Simulation summary

Compound; Space group; System; Theory; Remark; Result; measured
GaAl3Sb4; Amm2; -; rev-vdW-DF2; -; formation energy -0.19 eV/atom; -
MgZn2Se3; Imm2; -; PBEsol; -; volume 23.6 Å³/atom; -
wurtzite SiGe; -; -; PW91; -; computed smallest direct gap 0.361 eV; -
Mg4SeTe3; P3m1; -1.5% biaxial strain in the (0001) plane; PW91; -; "energy relative to the unstrained cell 2.827 meV/atom; mean in-plane stress, positive in tension -0.994 GPa"; -
Ge8SSe7; Pm; +1.2% biaxial strain in the (001) plane; HSE06@PBE; -; computed band gap 1.53 eV; -
CdZnGe4O10; Amm2; -; vdW-DF-cx; -; computed band gap 1.32 eV; -
tetradymite-type Sb2SeTe2; R-3m; +1.5% biaxial strain in the (0001) plane; MACE-MPA-0+D3(BJ) (machine-learned potential); -; lowest optical phonon at the zone centre (negative if imaginary) 53.81 cm⁻¹; -
Nb5CN4; R-3m; at 6 GPa; PBEsol; -; density of states within about 0.2 eV of the Fermi level 0.422 states/eV per atom; -
Ag2Cu3NiSn2; Pm; -; PBE; -; density of states within about 0.2 eV of the Fermi level 0.412 states/eV per atom; -
MoCrC2; P6_3/mmc; -; LAK; doubtful: the average over energy may be far from the value at the Fermi level itself, and can even change the other way; density of states within about 0.2 eV of the Fermi level 0.291 states/eV per atom; -
beta-Co; -; -; revTPSS; -; volume 10.5 Å³/atom; volume 11.13 Å³/atom (diffraction)
Ni2AgSn; Fm-3m; -; revPBE; -; "density of states at the Fermi level 0.584 states/eV per atom; mean Fermi velocity 6.063 10⁵ m/s"; -
SbIn; C2/m; -; PBEsol; -; "density of states within about 0.2 eV of the Fermi level 0.513 states/eV per atom; Drude plasma energy (mean over directions) 9.090 eV; resistivity times mean free path, ρλ (mean over directions) 7.816 10⁻¹⁶ Ω m²"; -
InScF6; P-3m1; -; PBE; -; volume 12.9 Å³/atom; -
NbSi3C2Ge2; Amm2; at 10 GPa; PBEsol; -; density of states within about 0.2 eV of the Fermi level 0.311 states/eV per atom; -
InAlSb2; P-4m2; -; PBEsol; -; volume 31.8 Å³/atom; -